Formula  Symmetry  System  Method  Remark  Result  measured
LaOBr  P4/nmm, no. 129  -  LAK  -  lattice parameter a 4.178 angstrom; unit cell dimension c 7.764 angstrom  a = 4.14, c = 7.36 Å (PbFCl type)
orthorhombic Ru2Si3  -  -  SCAN  -  average volume per atom 13.5 Å^3/atom  volume = 13.45 Å³/atom (diffraction)
2H-SnS2  P-3m1  on the r2SCAN+rVV10 structure  evGW0  -  theoretical energy band gap 2.69 eV  band gap = 2.31 eV
CuBaB2O5  C2, no. 5  -  PBE+D3  -  ΔE_f -2.21 eV per atom  -
CsCl-type CdTm  -  -  rev-vdW-DF2  -  B_0 66 GPa  -
AlLiSi2O6  C2/c, no. 15  -  r2SCAN0  -  average volume per atom 9.6 Å^3/atom  volume = 9.71 Å³/atom (54 K, diffraction)
titanite-type CaSi2O5  C2/c, no. 15  -  r2SCAN0  -  average volume per atom 9.9 Å^3/atom  volume = 10.00 Å³/atom (diffraction)
L12 Al3U  -  -  RPBE  -  average volume per atom 19.9 Å^3/atom  volume = 19.23 Å³/atom (diffraction)
spinel Fe2ZnO4  Fd-3m, no. 227  -  BEEF-vdW  in its own antiferromagnetic order  total magnetic moment per atom 0.00 μB/atom  -
delta-Er2S3  P21/m  -  revPBE+D3  -  average volume per atom 22.3 Å^3/atom  volume = 22.95 Å³/atom (diffraction)
olivine Mg2SiO4  -  geometry optimized with r2SCAN  G0W0 from PBE  -  theoretical smallest direct band-gap energy E_g,dir 8.00 eV  band gap = 8.8 eV (forsterite, olivine, approximate)
GdRh  Pm-3m  -  PBE  -  longitudinal sound velocity 3.65 km s⁻¹; shear wave velocity 1.60 km s⁻¹; Debye temperature θ_D 196 K  Debye temperature = 198 K (CsCl type, polycrystal, calorimetric, heat pulse calorimetry)
monticellite (MgCaSiO4)  -  -  B3LYP  -  c33 224 GPa; c44 58.9 GPa; c66 52.2 GPa  -
fluorite-type SrCl2  Fm-3m, no. 225  -  PBE0  without LO-TO splitting  ω_max(Γ) 177 1/cm  -
zircon-type LuPO4  -  -  PBE  -  lattice parameter a 6.882 angstrom; unit cell dimension c 5.997 angstrom  a = 6.792, c = 5.955 Å (diffraction)
MnNa2Ge2Se6  I4/mcm, no. 140  -  LAK  in its own antiferromagnetic order  total magnetic moment per atom 0.00 μB/atom  -